Calculated properties

- CuMg₂InS₄ [#121]: r2SCAN+rVV10 lattice thermal conductivity along the a axis at 300 K from the Boltzmann transport equation with r2SCAN 9.33 W m-1 K-1, BTE-calculated b-direction phonon thermal conductivity κ_ph at 300 K in r2SCAN 9.33 W m-1 K-1, lattice thermal conductivity κ_L in the c direction at 300 K from the phonon BTE with the r2SCAN functional 7.05 W m-1 K-1, Λ at κ_cum/κ_L = 0.5 (r2SCAN phonon BTE, 300 K) 112.1 nm, isotropic average of the lattice thermal conductivity tensor at 300 K without isotopic disorder (phonon Boltzmann equation, r2SCAN meta-GGA) 8.64 W m-1 K-1, four-phonon contribution to the total scattering rate of heat-carrying phonons at 300 K (BTE, r2SCAN) 16.6 %
- SrHfTeO6 [P312]: r²SCAN (remark: without LO-TO splitting) top zone-centre optical mode 690 cm-1
- LaAlGe₂ [#164]: PBEsol with the coupling to phonons Sommerfeld constant γ 7.32 mJ/(mol K²)
- PbAu₃O₆ [#12]: r²SCAN density ρ 10.07 g/cc, formation energy with respect to competing phases 50 meV atom⁻¹, cohesive energy E_c 3.41 eV atom⁻¹
- Y₅HgTe₄ (001) [#87]: r2SCAN+rVV10 work function Φ 3.23 eV
- ZnMnAl₄S₈ [#81]: r2SCAN+rVV10 compression modulus 50 GPa
- Zn₃MnSe₄ (100) [#215]: r2SCAN+rVV10 surface energy per unit area 0.68 J/m²
- Zn₂PN₃ [#36]: perturbation theory (r2SCAN) high-frequency dielectric constant ε_∞ used in the AMSET calculation 5.0
- ZnAl₂GeN₄ [#31]: first-order quasi-harmonic phonons in HSE06 (with r2SCAN's k-mesh correction) HSE06 volume at 300 K including vibrational effects 10.96 A^3/atom, absolute ratio of negative- to positive-Grüneisen mode contributions to thermal expansion at 300 K (HSE06) 0.00 %
- MgGa₂N₂ [#166]: phonons at Γ and the response to a field (r2SCAN) zero-frequency dielectric constant ε(0) given to AMSET 15.0, effective polar optical phonon energy 78 meV
- V4CrOs [P3m1]: r²SCAN density ρ 9.55 g/cc, formation energy with respect to competing phases 44 meV atom⁻¹, cohesive energy E_c 5.31 eV atom⁻¹, electronic DOS g(E_F) 0.57 per eV per atom
- TaMn₃Pd₁₂ [#123]: Meep, on r2SCAN wire-grid polarizer extinction ratio at 248 nm 21.1 dB, 248 nm transmittance as a wire-grid polarizer 47 %
- Fe₃Zn₁₀ [#42]: r²SCAN net magnetization 0.55 μ_B/atom
- rhombohedral Sb [R-3m]: r2SCAN+rVV10 mean atomic volume 30.7 A^3/atom [measured: volume = 29.96 Å³/atom (4 K, diffraction)]
- Hg3SeS2 [Cc]: HSE06 net magnetization 0.00 μ_B/atom
- Ba₄TiO₆ [#167]: r²SCAN E_f -3.04 eV atom⁻¹
- LaGaTe₂ [#11]: HSE06 calculated band gap E_g 1.55 eV
- Sc₄Ga₃Ge [#44]: linear response in r2SCAN dimensionless e-ph coupling constant 0.41
- Ga2Si2O7 [C2/c]: r²SCAN mean atomic volume 11.0 A^3/atom
- SrGaAsO [#186]: HSE06 calculated band gap E_g 2.13 eV
- Ag₂CdSiS₄ [#7]: r2SCAN+rVV10 E_f -0.56 eV atom⁻¹
- ScSb₃S₆ [#148], carriers: electrons, level: amset-hse06, length: 25, thickness: 8, oxide: 2, gates: 2, supply: 1.5, off: -16, permittivity: 34.1: a transistor's simulation (drift-diffusion, with an input set by hand) (remark: with a chosen input; with a gap too narrow to bar tunnelling) on-state current of the n-type transistor 83 μA/μm, sub-threshold swing S of the n-type device 87 mV per decade, DIBL of the nFET 174 mV/V
- A-site-ordered spinel CuInCr₄S₈: Boltzmann equation in r2SCAN wave-like tunneling fraction of the lattice thermal conductivity at 300 K from the Boltzmann transport equation with r2SCAN 2.00 %, average relative linewidth ⟨Γ/ω⟩ at 300 K from the r2SCAN phonon Boltzmann equation 0.80 %
- Ag3HgI3 [C2/m]: r2SCAN+rVV10 compression modulus 11 GPa